r²SCAN gives orthorhombic TiNbAl$_6$ [Cmme, #67] a unit cell dimension a of 5.409 angstrom, a b-axis lattice constant of 8.575 angstrom, a c-axis lattice parameter of 10.82 angstrom, a crystal density of 4.007 g/cm3, an average nearest-neighbor distance of 2.695 angstrom and a minimum first-shell distance around Al of 2.681 angstrom.

HSE predicts that tetragonal CuAlTe$_2$ [I-42d, #122] ((001) in-plane biaxial strain of -1.5%) has a unit cell dimension a of 5.980 angstrom, a c-axis lattice parameter of 12.21 angstrom, a crystal density of 5.260 g/cm3, an average nearest-neighbor distance of 2.599 angstrom, a minimum first-shell distance around Al of 2.625 angstrom and a maximum first-shell bond length around aluminum of 2.625 angstrom. When unstrained CuAlTe2 (I-42d) is measured, a = 5.96, c = 11.78 Å (experimental value quoted from Hahn et al.). When unstrained CuAlTe2 (chalcopyrite, I-42d) is measured, the density is 5.5 g/cm³.

r²SCAN+rVV10 predicts that hexagonal TiTe$_2$ [P6$_3$mc, #186] has a unit cell dimension a of 3.778 angstrom, a c-axis lattice parameter of 13.58 angstrom, a crystal density of 5.996 g/cm3 and an average nearest-neighbor distance of 2.769 angstrom. In experiments on TiTe2 (CdI2 type, P-3m1), the density is 6.26 g/cm³ (X-ray diffraction).

GGA-PBEsol predicts that MnFeGe [P63/mmc] (at 6 GPa) has a unit cell dimension a of 4.011 angstrom, a c-axis lattice parameter of 4.898 angstrom, a crystal density of 8.925 g/cm3, an average nearest-neighbor distance of 2.360 angstrom, a minimum first-shell distance around Fe of 2.316 angstrom and a maximum first-shell bond length around iron of 2.620 angstrom. Experimentally, MnFeGe (NiAs type, P63/mmc) at ambient pressure has a = 4.1 Å.

r²SCAN predicts that trigonal Ba$_3$Au$_2$Zn$_2$P$_4$ [P-3m1, #164] (at 6 gigapascals) has a unit cell dimension a of 4.216 angstrom, a c-axis lattice parameter of 16.07 angstrom, a crystal density of 7.115 g/cm3, an average nearest-neighbor distance of 2.641 angstrom, a minimum first-shell distance around Ba of 3.145 angstrom and a maximum first-shell bond length around barium of 3.573 angstrom.

r²SCAN gives tetragonal La$_2$PdPtGe$_2$N$_2$ [P-4m2, #115] a unit cell dimension a of 4.007 angstrom, a c-axis lattice parameter of 8.782 angstrom, a crystal density of 8.865 g/cm3, an average nearest-neighbor distance of 2.152 angstrom, a minimum first-shell distance around Ge of 1.886 angstrom and a maximum first-shell bond length around germanium of 1.886 angstrom.

r²SCAN gives Cr2MoVN4 [P-6m2] (-1.5% biaxial strain in the (0001) plane) a unit cell dimension a of 2.722 angstrom, a c-axis lattice parameter of 10.58 angstrom, a crystal density of 7.506 g/cm3, an average nearest-neighbor distance of 2.042 angstrom, a minimum first-shell distance around Mo of 2.113 angstrom and a maximum first-shell bond length around molybdenum of 2.113 angstrom.

r²SCAN gives La2Co4InGa3 [P-4m2] a unit cell dimension a of 4.206 angstrom, a c-axis lattice parameter of 10.01 angstrom, a crystal density of 7.852 g/cm3, an average nearest-neighbor distance of 2.578 angstrom, a minimum first-shell distance around La of 3.133 angstrom and a maximum first-shell bond length around lanthanum of 3.457 angstrom.

rev-vdW-DF2 gives trigonal SiP [P-3m1, #164] a unit cell dimension a of 3.549 angstrom, a c-axis lattice parameter of 7.529 angstrom, a crystal density of 2.388 g/cm3 and an average nearest-neighbor distance of 2.284 angstrom. In the lab, SiP (Cmc21) shows a density of 2.4 g/cm³ (powder).

r²SCAN gives cubic Ni$_3$Sb [Pm-3m, #221] a unit cell dimension a of 3.694 angstrom, a crystal density of 9.811 g/cm3 and an average nearest-neighbor distance of 2.612 angstrom.

r²SCAN gives orthorhombic NbSn$_2$ [Fddd, #70] (at 2 gigapascals) a unit cell dimension a of 5.651 angstrom, a b-axis lattice constant of 9.834 angstrom, a c-axis lattice parameter of 19.09 angstrom, a crystal density of 8.272 g/cm3, an average nearest-neighbor distance of 2.877 angstrom and a minimum first-shell distance around Sn of 2.854 angstrom. When NbSn2 (Fddd) is measured, a = 5.648, b = 9.86, c = 19.127 Å (diffraction, on the paper's own axes). When NbSn2 (Fddd) at ambient pressure is measured, the density is 8.08 g/cm³.

GGA-PBEsol gives tetragonal EuAgTeF [P4/nmm, #129] (uniaxial strain ∥ [110]: -1.5%) a unit cell dimension a of 4.190 angstrom, a c-axis lattice parameter of 9.548 angstrom, a crystal density of 8.054 g/cm3, an average nearest-neighbor distance of 2.681 angstrom, a minimum first-shell distance around Te of 2.860 angstrom and a maximum first-shell bond length around tellurium of 2.860 angstrom.

HSE gives Mg3Hg5S8 [R3m] a unit cell dimension a of 4.130 angstrom, a c-axis lattice parameter of 80.40 angstrom, a crystal density of 5.590 g/cm3, an average nearest-neighbor distance of 2.502 angstrom, a minimum first-shell distance around Hg of 2.549 angstrom and a maximum first-shell bond length around mercury of 2.565 angstrom.

HSE predicts that SrLa2SnO6 [R3] (+1% biaxial strain in the (0001) plane) has a unit cell dimension a of 6.047 angstrom, a c-axis lattice parameter of 15.07 angstrom, a crystal density of 6.058 g/cm3, an average nearest-neighbor distance of 2.188 angstrom, a minimum first-shell distance around La of 2.342 angstrom and a maximum first-shell bond length around lanthanum of 2.626 angstrom.

GGA-PBEsol gives rocksalt InN a unit cell dimension a of 4.650 angstrom, a crystal density of 8.510 g/cm3, an average nearest-neighbor distance of 2.325 angstrom, a minimum first-shell distance around In of 2.325 angstrom and a maximum first-shell bond length around indium of 2.325 angstrom. In experiments on InN (P63mc), the density is 6.88 g/cm³.

r²SCAN+D3(BJ) gives orthorhombic C$_{18}$Br$_6$ [Fdd2, #43] (at 1.5 gigapascals) a unit cell dimension a of 12.82 angstrom, a b-axis lattice constant of 21.29 angstrom, a c-axis lattice parameter of 12.33 angstrom, a crystal density of 2.745 g/cm3, an average nearest-neighbor distance of 1.427 angstrom and a minimum first-shell distance around C of 1.229 angstrom. Experiment gives C18Br6 (Fdd2) a = 13.647, b = 21.689, c = 12.508 Å (150 K, diffraction, on the paper's own axes).

r²SCAN gives Rh8Ge [I4/mmm] (+3% biaxial strain in the (110) plane) a unit cell dimension a of 8.026 angstrom, a c-axis lattice parameter of 3.932 angstrom, a crystal density of 11.78 g/cm3, an average nearest-neighbor distance of 2.628 angstrom, a minimum first-shell distance around Ge of 2.626 angstrom and a maximum first-shell bond length around germanium of 2.855 angstrom.

r²SCAN gives monoclinic RuCo$_2$Ni$_2$ [C2/m, #12] a unit cell dimension a of 8.397 angstrom, a b-axis lattice constant of 2.501 angstrom, a c-axis lattice parameter of 6.189 angstrom, a crystal density of 9.832 g/cm3, an average nearest-neighbor distance of 2.461 angstrom and a β (conventional cell) of 119.1 deg.

r²SCAN gives trigonal Au$_7$Ag$_2$ [P-31m, #162] a unit cell dimension a of 5.029 angstrom, a c-axis lattice parameter of 7.160 angstrom, a crystal density of 16.88 g/cm3 and an average nearest-neighbor distance of 2.900 angstrom.

HSE06+D3 predicts that C9H6CrO3 [P21/m] (at 2 GPa) has a unit cell dimension a of 5.793 angstrom, a b-axis lattice constant of 10.50 angstrom, a c-axis lattice parameter of 6.267 angstrom, a crystal density of 1.892 g/cm3, an average nearest-neighbor distance of 1.142 angstrom and a minimum first-shell distance around C of 1.076 angstrom. Measurements on C9H6CrO3 (P21/m) find a = 6.023, b = 10.94, c = 6.517 Å (single crystal, 100 K, single-crystal X-ray diffraction, on the paper's own axes).

r²SCAN gives rhombohedral HgIn$_4$Sb$_4$Se [R3m, #160] a unit cell dimension a of 4.611 angstrom, a c-axis lattice parameter of 55.84 angstrom, a crystal density of 5.940 g/cm3, an average nearest-neighbor distance of 2.769 angstrom, a minimum first-shell distance around Se of 2.617 angstrom and a maximum first-shell bond length around selenium of 2.825 angstrom.

r²SCAN predicts that trigonal Ru$_4$RhNi [P3m1, #156] (at 2.5 gigapascals) has a unit cell dimension a of 2.676 angstrom, a c-axis lattice parameter of 12.59 angstrom, a crystal density of 12.03 g/cm3, an average nearest-neighbor distance of 2.579 angstrom, a minimum first-shell distance around Rh of 2.639 angstrom and a maximum first-shell bond length around rhodium of 2.690 angstrom.

GGA-PBEsol predicts that trigonal Cr$_4$Zn$_2$CAs [P-3m1, #164] has a unit cell dimension a of 2.779 angstrom, a c-axis lattice parameter of 14.22 angstrom, a crystal density of 7.431 g/cm3 and an average nearest-neighbor distance of 2.295 angstrom.

r²SCAN gives Cr3Rh4 [I4/mmm] (-1.5% biaxial strain in the (001) plane) a unit cell dimension a of 2.599 angstrom, a c-axis lattice parameter of 26.14 angstrom, a crystal density of 10.68 g/cm3, an average nearest-neighbor distance of 2.544 angstrom, a minimum first-shell distance around Rh of 2.543 angstrom and a maximum first-shell bond length around rhodium of 2.790 angstrom.